DFT results

compound, symmetry, system, lab value, functional, calculated band gap [eV]
CdSiAs2, Amm2, -, CdSiAs2 (I-42d): band gap = 1.55 eV, DFT-PBEsol, 0.0
Zr4NiSi4, C2/m, -, -, HSE12s, 0.0
Zr2IrRu3, R-3m, -, -, DFT-HSE06, 0.0
NbGe2, "I4/mmm, #139", "+1.5% biaxial strain parallel to (001), zero out-of-plane strain", "unstrained NbGe2 (P6222): band gap = 0 eV (a metal, no gap)", HISS, 0.0